First-principles data

We ran GGA-PBE on lead substituting for bismuth in kyawthuite (bismuth antimonate) (25% Pb) and found that its a-axis lattice constant is 12.14 Å, its b-axis lattice constant is 4.971 Å, its lattice constant c is 5.705 Å, its average distance from the impurity site to the 4 nearest atoms is 2.305 Å and its change in cell volume per atom is 1.529 %.

When cadmium substituting for calcium in CaMn$_{2}$PAs (P3m1) (1 in 6) is calculated with DFT-LDA, the a-axis lattice constant is 3.718 Å, the lattice constant c is 6.741 Å, the average distance from the impurity site to the 6 nearest atoms is 2.803 Å and the change in cell volume per atom is -1.474 %.

When zinc-blende aluminium phosphide is calculated with SevenNet-0 (machine-learned potential), the polycrystalline longitudinal sound velocity is 7.415 km/s, the transverse wave speed c$_{T}$ in a polycrystalline solid is 3.645 km/s and the elastic Debye temperature θ$_{D}$ is 442.8 K. Experimentally, it has a Debye temperature of 687 K (300 K).

When the (110) surface of HfTiN2 (P4/mmm) (4.4 Å film) is calculated with MACE-MPA-0 (machine-learned potential), the surface energy is 1.4 J/m^2.

We ran GGA-PBE on the (100) facet of NiPb$_{3}$P$_{4}$ (I$\bar{4}$2m) (5.9 Å film) and found that its avg. NN distance r$_{NN}$ is 2.400 Å, its distance between the top and bottom atomic planes of the slab is 4.083 Å and its shortest interatomic distance is 2.189 Å.

When the (110) surface of Li2ClF (P4/mmm) (11.8 Å film) is calculated with HSE06+D3(BJ), the ionization potential is 8.5 eV.

When Pt$_{3}$Ni$_{4}$ (C2/m) is calculated with PET-OMat-S (machine-learned potential), the wavenumber of the lowest-lying optical phonon at the Brillouin zone centre (negative if imaginary) is 88.64 cm⁻¹.

We ran PBE+D3(BJ) on a sheet of PbHgTe2 (R3m) (1 layer) and found that its formation enthalpy is 0.1 eV per atom.

When h-TiAl$_{2}$ is calculated with GGA-PBE, the density of states within about 0.4 eV of the Fermi energy is 0.477 states/eV per atom.

We ran PBE0@PBE on Mg2SnGeO6 (R3) and found that its calculated widest gap in the density of states around E$_{F}$ is 5.628 eV and its calculated electronic gap between occupied and empty levels is 5.628 eV.

We ran r²SCAN on the (10$\bar{1}$0) facet of anti-CdI2-type dititanium oxide (12.9 Å film) and found that its work function is 3.8 eV.

We ran DFT-LDA on antimony substituting for arsenic (9-fold site) in Cu$_{2}$MnNiAs$_{2}$ (P2$_{1}$/m) (12.5% Sb) and found that its density of states within about 0.4 eV of the Fermi energy is 0.484 states/eV per atom, its spin polarization P close to the Fermi level is 4.16 %, its total magnetization of the cell is 13.95 Bohr magnetons and its maximum local spin moment is 3.818 Bohr magnetons.

When the (110) surface of rock-salt CaO (Fm-3m) (13.3 Å film) is calculated with PBE+D4, the E$_{vac}$ − E$_{CBM}$ is 1.3 eV. Measurements on CaO (Fm-3m) find an electron affinity of 1 eV.

When a neutral vacant tantalum site in HfTa$_{2}$C$_{3}$ (P$\bar{3}$m1) (24-atom cell) is calculated with GGA-PBEsol, the mean outward displacement of first-shell atoms from the defect site is 0.054 Å and the maximum host-atom displacement is 0.067 Å.

When a two-dimensional structure of Janus SnSSe (P3m1) (4 layers) is calculated with PBE+D3, the direction-averaged hole mass m$_{h}$ (harmonic mean) is 0.419 m_e.

When the (0001) facet of CoCu$_{2}$ (P$\bar{3}$m1) (19.0 Å film) is calculated with PET-OMat-S (machine-learned potential), the surface energy is 1.5 J/m^2.

When B20 rhodium germanide (P2$_{1}$3) is calculated with TPSS (remark: doubtful), the density of states within about 0.4 eV of the Fermi energy is 0.302 states/eV per atom.

When wurtzite gallium(III) phosphide (P6$_{3}$mc) is calculated with PBEsol+D3(BJ), the volume per atom is 20 Å³/atom. In experiments on GaP (F-43m), the volume is 20.24 Å³/atom (diffraction).

When the (100) facet of polar orthorhombic zirconium dioxide (7.9 Å film) is calculated with GGA-PBEsol (remark: doubtful: a label or description may not fit the structure that was computed), the avg. NN distance r$_{NN}$ is 2.018 Å, the distance between the top and bottom atomic planes of the slab is 7.158 Å and the shortest interatomic distance is 2.012 Å.

When aluminum substituting for silicon (next to 4 Si) in GeSi$_{3}$ (P2/m) (1 in 24) is calculated with GGA-PBEsol, the a-axis lattice constant is 6.429 Å, the b-axis lattice constant is 3.876 Å, the lattice constant c is 6.707 Å, the average distance from the impurity site to the 4 nearest atoms is 2.435 Å and the change in cell volume per atom is 0.764 %.

When a neutral vacant calcium site (next to 2 C, 6 Ca and 12 Si) in Ca$_{2}$Si$_{3}$C (R32) (24-atom cell, from the pure elements) is calculated with DFT-LDA (remark: doubtful: it includes the strain energy of another functional's geometry), the defect formation energy is 2.6 eV.

We ran SevenNet-0 (machine-learned potential) on VW$_{3}$Si$_{8}$ (Immm) and found that its wavenumber of the lowest-lying optical phonon at the Brillouin zone centre (negative if imaginary) is 87.75 cm⁻¹.

When a two-dimensional structure of Cu$_{2}$WS$_{4}$ (copper tungsten sulfide) (P$\bar{4}$2m) (4 layers) is calculated with r²SCAN+D3(BJ), the E$_{vac}$ − E$_{CBM}$ is 4.3 eV.

When a two-dimensional structure of CdI2-type tin(IV) selenide (1 layer) is calculated with HSE06@PBE, the calculated VBM–CBM gap is 1.4 eV. Experiment gives bulk SnSe2 (trigonal, P-3m1) a band gap of 0.97 eV (indirect).